First-principles data

Ga₃As₂Sb [P-4m2] by HSEsol → calculated largest energy gap near the Fermi level 0.690 eV, calculated HOMO-LUMO gap 0.690 eV
monoclinic TaInO₄ by r2SCANh → calculated largest energy gap near the Fermi level 5.185 eV, calculated HOMO-LUMO gap 5.185 eV
NbAlSrO₅ [C2/c], Cd dopant on an Al site, 1 out of 4 by RS-DDH → calculated largest energy gap near the Fermi level 3.560 eV, calculated HOMO-LUMO gap 0.923 eV, M_tot per cell 1 Bohr magnetons, maximum site-projected spin moment 0.312 Bohr magnetons
Si₂CN₄ [Pc], Pd dopant on a Si site, 1 out of 8 by DFT-r2SCAN → calculated largest energy gap near the Fermi level 2.544 eV, calculated HOMO-LUMO gap 0.510 eV
SnHf₂S₅Se, two-dimensional crystal by HSEsol → calculated largest energy gap near the Fermi level 1.570 eV, calculated HOMO-LUMO gap 1.570 eV
TaO₂ [I4₁/a], Nb dopant on a Ta site, 1 out of 8 by r2SCANh → calculated largest energy gap near the Fermi level 2.075 eV, calculated HOMO-LUMO gap 0.830 eV [measured: TaO2 (P42/mnm): band gap = 0.3 eV (film, spectroscopic ellipsometry)]
BaTiO3 [C2221], Se substituting for O (site 3 of 5), 1 in 18 by B1WC → calculated largest energy gap near the Fermi level 2.013 eV, calculated HOMO-LUMO gap 2.013 eV [measured: undoped BaTiO3 (tetragonal, P4mm): band gap = 3.3 eV]
wurtzite-derived ZnSiN₂, S dopant on a N site (site 2 of 2), 1 out of 16 by r2SCAN+rVV10 → calculated largest energy gap near the Fermi level 3.406 eV, calculated HOMO-LUMO gap 0.000 eV
HfGa₂Cd₃O₈ [Cm], neutral O vacancy (site 2 of 8), 28-atom simulation cell by GW (G₀W₀@r2SCAN) (remark: doubtful) → calculated largest energy gap near the Fermi level 1.177 eV
CuSbS2 [P-1], neutral S vacancy (4-fold site), 32-atom cell by HSEsol → calculated largest energy gap near the Fermi level 1.324 eV, calculated HOMO-LUMO gap 1.324 eV [measured: CuSbS2 (Pnma): optical gap = 1.5 eV (surface oxidised to antimony oxide, optical measurements)]
MoSTe [Pnma], Sb dopant on a S site, 1 out of 8 by rVV10 → calculated largest energy gap near the Fermi level 0.627 eV, calculated HOMO-LUMO gap 0.000 eV
Al4GaP3As2 [Cm] by DFT-HSE06 → calculated largest energy gap near the Fermi level 1.936 eV, calculated HOMO-LUMO gap 1.936 eV
AlGa₃P₂Sb₂ [Pmm2], neutral Sb-on-P antisite (next to 2 Al and 2 Ga), 32-atom simulation cell by DD-r2SCANH+SOC → calculated largest energy gap near the Fermi level 0.850 eV, calculated HOMO-LUMO gap 0.850 eV
HgCd₅S₃Se₃ [Cm], neutral Hg-on-Cd antisite (site 2 of 5), 36-atom simulation cell by CAM-B3LYP → calculated largest energy gap near the Fermi level 4.093 eV, calculated HOMO-LUMO gap 4.093 eV
Cd₂OSe [Pnma], Te dopant on a Se site, 12.5% Te substitution by HISS → calculated largest energy gap near the Fermi level 0.615 eV, calculated HOMO-LUMO gap 0.615 eV
InAl3P3As [P1] by DFT-HSE06 → calculated largest energy gap near the Fermi level 2.163 eV, calculated HOMO-LUMO gap 2.163 eV